Computed values

C15 Fe$_{2}$Zr by vdW-DF3-opt2 -> spin moment of Zr 0.34 μB, spin moment of Fe 1.79 μB [experimental value: ordered moment -0.32 μB (single crystal, for Zr, 4.2 K, polarized and unpolarized neutron diffraction), ordered moment 1.56 μB (MgCu2 type, for Fe)]